Task: estimate the r2SCAN+U result for orthorhombic neodymium orthoferrite.
Answer: ΔE_f -2.8 eV/atom
In experiments on it, the formation enthalpy is -1360 kJ/mol (compiled experimental thermochemistry).

Task: estimate the r2SCAN+rVV10 result for CdZn2Sn3N6 in P31m.
Answer: shear modulus μ 55 GPa and Young modulus 148 GPa